formula; symmetry; system; observed; method; remark; result
cubic Fe1 Ni7; Fm-3m, cubic; -; -; DFT-r2SCAN; -; net magnetic moment μ 1.02 μB/atom
orthorhombic Al2 Ga1 Ir6 Zn3; Immm, orthorhombic; -; -; optB88-vdW; -; DOS within ~0.4 eV of E_F 0.294 states/eV per atom
SO3; P21/c; +3% biaxial strain in the (010) plane, other dimensions held; -; G0W0+BSE; -; "binding energy E_bind of the lowest momentum-direct exciton 2.460 eV; E_X (lowest bright state) 7.830 eV; RI at 589 nm (incl. excitons) 1.571"
triclinic Cl1 H2 Se1; P1, triclinic; P = 8 GPa; -; DFT (LDA); without LO-TO splitting; top zone-centre optical mode 2179 cm⁻¹
orthorhombic Cd1 Mg2 Pt3 Zn2; Immm, orthorhombic; -; -; DFT-HSE06; -; DOS within ~0.2 eV of E_F 0.204 states/eV per atom
Ga5Al3TeSe7; P3m1; -; -; DFT (LDA); -; harmonic average of the effective mass of holes over crystal directions 0.261 m₀
BaLa2Ir; R3m; -; -; DFT-HSE06; -; frequency of the lowest Γ-point optical mode (negative values denote imaginary frequencies) 26.10 cm⁻¹
orthorhombic Mg2 S3 Te1 Zn2; Amm2, orthorhombic; P = 3 GPa; -; DFT-HSE06; -; "lattice parameter along the a axis 3.963 Å; unit-cell edge length b 8.029 Å; cell length c 11.32 Å; theoretical density 3.719 g/cm³; nearest-neighbor distance averaged over all atoms 2.399 Å; distance from sulfur to the closest atom in its first coordination shell 2.351 Å"
Cd5Sn3Se8; R-3m; -1.5% biaxial strain in the (0001) plane; -; DFT-PBEsol; -; frequency of the lowest Γ-point optical mode (negative values denote imaginary frequencies) 39.68 cm⁻¹
rhombohedral Ga1 S1 Ti2; R3m, rhombohedral; -; -; DFT-HSE06; -; formation energy from the elements -0.89 eV atom⁻¹
B7N5P2; I-4m2; -; -; DFT-r2SCAN; -; "frequency of the lowest Γ-point optical mode (negative values denote imaginary frequencies) 216.0 cm⁻¹; mean κ_lat (T = 300 K) 166.7 W m⁻¹ K⁻¹; lattice contribution to the thermal conductivity normal to the c axis at room temperature 202.2 W m⁻¹ K⁻¹; mean κ_lat of the monoisotopic crystal at room temperature 188.3 W m⁻¹ K⁻¹"
orthorhombic C1 N3 Ti3 V1; Pmm2, orthorhombic; -; -; DFT-PBEsol; -; formation energy from the elements -1.54 eV atom⁻¹
cubic Br6 Ge1 Sr1; Fm-3m, cubic; -; -; HISS; -; frequency of the lowest Γ-point optical mode (negative values denote imaginary frequencies) -35.60 cm⁻¹
tetragonal K2 Li1 Na1 Se2; P-4m2, tetragonal; -; -; DFT-PBEsol; -; "mean clamped-ion dielectric constant 4.015; directionally averaged long-wavelength refractive index 2.004; optical anisotropy Δn (n_e − n_o) -0.023"
orthorhombic Ga3 In1 N4; Amm2, orthorhombic; -2% isotropic strain within the (001) plane; -; GFN1-xTB (tight binding); -; atomic volume 13.6 Å^3/atom
WSTe; P-3m1; +1.6% biaxial strain in the (0001) plane; -; GAM; -; computed direct band gap 1.340 eV
trigonal Hf2 S3 Se3 Zr1; P3m1, trigonal; P = 0.5 GPa; -; HSE06+D3; -; computed direct band gap 1.694 eV
Cd3Mn2SeTe4; I-4m2; on the lattice of Cd3Zn2SeTe4; -; DFT-r2SCAN; -; "nearest-neighbor distance averaged over all atoms 2.704 Å; avg. NN distance at the Mn site (4 neighbors) 2.636 Å"
trigonal S2 Sn1 Te2 Ti1; P3m1, trigonal; -; -; DFT (LDA); -; atomic volume 23.6 Å^3/atom
orthorhombic Al1 Ga2 N1 P2; Imm2, orthorhombic; -1% isotropic strain within the (001) plane; -; DFT (LDA); -; "strain energy per atom 1.839 meV per atom; mean in-plane stress (negative in compression) -1.778 GPa"
full-Heusler VFe2Ga; -; -; a = 5.776 Å (L2_1); DFT-r2SCAN; -; "theoretical density 8.498 g/cm³; nearest-neighbor distance averaged over all atoms 2.452 Å; lattice parameter along the a axis 5.663 Å; avg. NN distance at the V site (8 neighbors) 2.452 Å"
monoclinic Al2 O5 Sr1 Zn1; C2, monoclinic; -; -; DFT-r2SCAN; -; harmonic average of the effective mass of holes over crystal directions 2.081 m₀
hexagonal C1 Mo2 V1; P63/mmc, hexagonal; -; -; PET-OMat-S (machine-learned potential); -; formation energy from the elements 0.05 eV atom⁻¹
FeNi3; I4/mmm; on the lattice of FePd3; unstrained FeNi3 (Pm-3m): saturation moment per atom = 1.183 μB (magnetic induction); DFT-PBEsol; -; net magnetic moment μ 1.25 μB/atom